Pb3O4 (Pbam), Ge substituting for Pb (site 2 of 2), 1 in 12 by r2SCAN meta-GGA → a 6.997 angstrom, b lattice parameter 9.928 angstrom, c 3.431 angstrom, average distance from the impurity site to the 6 nearest atoms 2.459 angstrom, change in cell volume per atom -0.109 %
Zn2Ni4Y2La(010) (C2/m), 8.2 Å film by SevenNet-0 (machine-learned potential) → specific surface energy 1.03 J/m^2
ZnNiRh4(010) (C2/m), 11.8 Å film by HSE06 hybrid DFT → work function φ 4.18 eV
iron monoaluminide (Pm-3m) by DFT (PBEsol) → N(E) within ~0.4 eV of E_F 1.165 states/eV per atom, spin polarization near E_F -59.45 %, maximum local spin moment 0.734 μB; vs lab value: ordered moment = 0 μB (for Fe)
CoLa (R-3m), point defect Au_Co, 1 in 14 by DFT-LDA → N(E) within ~0.4 eV of E_F 1.503 states/eV per atom
Nb2La2O5S2 (I4/mmm) by DFT-LDA (remark: doubtful: it includes the strain energy of another functional's geometry) → E_f -2.88 eV/atom
CoMgGe(100) (P4/nmm), 13.4 Å film by HISS (remark: doubtful: it includes the strain energy of another functional's geometry) → specific surface energy 1.73 J/m^2
demicheleite-(I) (BiSI) (Pnma), neutral Bi vacancy, 24-atom cell by r²SCAN+D3(BJ) → net spin magnetisation per cell 0.999 μB, maximum local spin moment 0.178 μB
Ag2SiTe3 (Cmc21) by SevenNet-0 (machine-learned potential) → E_f -0.10 eV/atom
AlGa3P3As (Pm), point defect V_P⁰ (next to 4 Ga), 32-atom cell, from the pure elements by DFT (PBEsol) → formation enthalpy 3.18 eV
SnZnCo (Ama2) by DFT-LDA (remark: doubtful: it includes the strain energy of another functional's geometry) → E_f 0.00 eV/atom
PtSSe, point defect Te_Se (site 3 of 4) in a sheet, 1 in 12 by PET-OMat-S (machine-learned potential) → substitution energy E_sub 0.13 eV
AlPd14Nb (P4/mmm), point defect Nb_Pd⁰ (site 5 of 5), 32-atom cell by r2SCAN meta-GGA → N(E) within ~0.4 eV of E_F 0.695 states/eV per atom
RhScLaSi2 (I-4m2), point defect V_Rh⁰, 25-atom cell by r2SCAN meta-GGA → mean outward relaxation of the nearest neighbours around the defect 0.242 angstrom, greatest distance moved by any host atom 0.247 angstrom
bridgmanite (magnesium metasilicate) (Pnma), point defect Se_O (4-fold site), 1 in 24 by PBEsol+D3(BJ) (remark: doubtful: it includes the strain energy of another functional's geometry) → substitution energy E_sub 8.45 eV
MoW2SeS3Te2 (Cm) by r²SCAN+D3(BJ) → atomic volume 20.8 Å3/atom
SrSnO3 (Imma), Ir substituting for Sn, 1 in 6 by HSE06 hybrid DFT (remark: doubtful) → calculated largest energy gap near the Fermi level 1.669 eV; vs lab value: undoped SrSnO3 (orthorhombic perovskite, Pnma): band gap = 4.27 eV (indirect)
MgGaScO4 (R3m), point defect Li_Mg, 1 in 4 by DFT (PBEsol) → substitution energy E_sub 3.79 eV
Hg6Mg4Te5S3Se2 (C2) by MS0 (remark: doubtful: it includes the strain energy of another functional's geometry) → mixing energy relative to Mg2Hg3S4Se and Mg2Hg3Te4Se in the I-4m2 structure 35.97 meV/atom
half-Heusler NiTiGe by SevenNet-0 (machine-learned potential) → bulk modulus K 143 GPa
Zn5Cu6Ge(001) (P2/m), 12.7 Å film by r2SCAN meta-GGA → specific surface energy 1.18 J/m^2
ZnAg2Mg (Fm-3m) by HSE06 hybrid DFT → calculated band-gap energy 0.00 eV
digallium pentatelluride (I4/m), point defect Pt_Te (4-fold site), 1 in 20 by r²SCAN+rVV10 → substitution energy E_sub -0.21 eV
Ti4As3 (I-43d), point defect As_i⁰, 28-atom cell, As-rich by DFT (PBEsol) → formation enthalpy 4.74 eV